First-principles data

Q: What does HSE06+D3 give for InSiTe₃ [R-3]?
A: The V/N is 28.9 Å³/atom.

Task: estimate the r2SCAN meta-GGA result for ScNiGa₂ [Cmcm].
Answer: V/N 15.3 Å³/atom
Experiment gives it a volume of 15.59 Å³/atom (diffraction).